Formula & Space group & System & experiment & Method & Remark & Result \\
\hline
Ba2SrTi3O9 & Cmmm & -1.2% uniaxial strain along [010] & - & PBE & - & longest distance from Ba to its first shell of neighbours 2.846 Å; mean transverse strain 0.283 % \\
CoAgRuTa & Pmmm & - & - & PBEsol & - & density 13.23 g/cm³; mean distance to the nearest neighbour 2.639 Å; lattice constant a 3.557 Å; lattice constant b 3.899 Å; lattice constant c 4.061 Å; mean distance from the Ag site to its 12 nearest neighbours 2.718 Å \\
In$_3$AsSb$_2$ & I$\bar{4}$m2 & - & - & PET-MAD-S 1.6 (machine-learned potential) & without LO-TO splitting & top optical phonon 196 cm⁻¹ \\
SnSi$_4$ & R$\bar{3}$m & - & - & GFN1-xTB (tight binding) & - & volume 23.7 Å³ per atom \\
lithium ditungstate & P$\bar{1}$ & - & - & PBEsol & - & mean electron mass 3.34 electron masses \\
Sn$_2$NiCo & Pmm2 & uniaxially strained by +2.4% along [100] & - & PBE & - & net moment 0.09 μB per atom \\
Zr2Pt2Te3Se5 & - & sheet & - & HSE06 & doubtful: the step to a band edge, which was taken from another method's bands, may not hold here & ionization potential 4.99 eV \\
AgLi$_2$SbBr$_6$ & Fm$\bar{3}$m & - & - & LAK & doubtful: it includes the strain energy of another functional's geometry & energy of formation -0.93 eV per atom \\
ZrTiPb$_2$O$_6$ & P4/mcc & - & - & PBE & - & calculated smallest direct gap 2.017 eV \\
PbHfSr$_2$O$_6$ & Fm$\bar{3}$m & - & - & revPBE & without LO-TO splitting & top optical phonon 759 cm⁻¹ \\
SnPbSbF & Amm2 & - & - & rev-vdW-DF2 & - & lattice constant a 3.371 Å; lattice constant b 4.087 Å; lattice constant c 15.49 Å; density 7.262 g/cm³; mean distance to the nearest neighbour 2.869 Å \\
TiZrBa$_2$O$_6$ & P4/mmm & at p = 6 GPa & - & PBEsol & - & mean electron mass 0.65 electron masses \\
sodium bismuth sulfide & R$\bar{3}$m & - & - & PBE+D3(BJ) & - & volume 23.2 Å³ per atom \\
nickel antimonide & F$\bar{4}$3m & - & - & LDA & - & density of states within about 0.2 eV of the Fermi level 0.770 states/eV per atom; mean Fermi velocity 7.276 10⁵ m/s; energy relative to the P63/mmc structure 545.7 meV/atom \\
GeSi4C5 & R3m & - & - & PET-OMat-S (machine-learned potential) & without LO-TO splitting & top optical phonon 903 cm⁻¹ \\
vacancy-ordered double perovskite cesium hexachlorotitanate & - & - & - & PBEsol & - & calculated smallest direct gap 2.255 eV \\
anti-CdCl2-type Cs2O & R-3m & -2.25% biaxial strain in the (0001) plane & unstrained Cs2O (R-3m): volume 33.10 Å³/atom (diffraction) & PET-MAD-S 1.6 (machine-learned potential) & doubtful: it relaxed to a cell whose proportions differ from the given one's by over 8% & volume 32.5 Å³ per atom \\
In$_2$ScYN$_4$ & Pmmm & - & - & PBEsol & - & volume 12.7 Å³ per atom \\
Hf5Al2C3 & R-3m & - & - & PET-OMat-S (machine-learned potential) & - & volume 15.9 Å³ per atom \\
MnSbTe$_3$ & C2/m & - & - & r²SCAN+rVV10 & doubtful & density of states within about 0.2 eV of the Fermi level 0.240 states/eV per atom \\
NiPdCoFe & Pmmm & [001], [100] shear strain component = +3.6% & - & RPBE & - & density of states within about 0.2 eV of the Fermi level 0.672 states/eV per atom; spin polarisation near the Fermi level -58.74 %; largest spin moment on one atom 2.871 μB \\
GeSi$_2$N$_4$ & P2$_1$/m & (001) biaxial strain, ε = -1% & - & LDA & - & hole mass (harmonic mean over directions) 1.169 m_e; energy relative to the unstrained cell 3.022 meV/atom; mean in-plane stress, positive in tension -4.425 GPa \\
copper scandium oxide & P$\bar{6}$m2 & - & CuScO2 (P63/mmc): volume 12.79 Å³/atom (300 K, diffraction) & PBE & - & volume 12.5 Å³ per atom \\
Al3B3N4P2 & Cm & - & - & LDA & - & density of states within about 0.4 eV of the Fermi level 0.110 states/eV per atom \\
rock-salt SiC & Fm-3m & - & - & rSCAN & doubtful: it includes the strain energy of another functional's geometry & energy relative to the P3m1 structure -77.33 meV/atom \\
AlZr$_4$N$_3$ & P6$_3$/mmc & - & - & PBE & - & lowest optical phonon at the zone centre (negative if imaginary) 49.95 cm⁻¹ \\
AgBa$_2$Si$_3$ & Fddd & uniaxially strained by -1.2% along [001] & - & PBE & - & energy relative to the unstrained cell 0.948 meV/atom; uniaxial stress, positive in tension -0.884 GPa \\
Co$_3$IrSi$_8$ & R$\bar{3}$m & at p = 4 GPa & - & LDA & - & density of states within about 0.4 eV of the Fermi level 0.331 states/eV per atom \\
platinum disulfide & P$\bar{3}$m1 & (0001) biaxial strain, ε = +1% & - & r²SCAN+rVV10 & doubtful: it relaxed to a cell whose proportions differ from the given one's by over 8% & calculated smallest direct gap 1.199 eV \\
marcasite-type ruthenium diarsenide & Pnnm & uniaxially strained by -1.5% along [010] & - & PBE+SOC & - & hole mass (harmonic mean over directions) 0.183 m_e; energy relative to the unstrained cell 4.104 meV/atom; uniaxial stress, positive in tension -5.150 GPa \\
GaInPSb & R3m & - & - & r2SCAN & - & energy of formation -0.31 eV per atom \\
Ga$_7$P$_4$Sb$_3$ & Cm & Cm-ordered, unlike-pair fraction 57% & - & PET-OMAD-S+D3(BJ) (machine-learned potential) & - & volume 22.5 Å³ per atom \\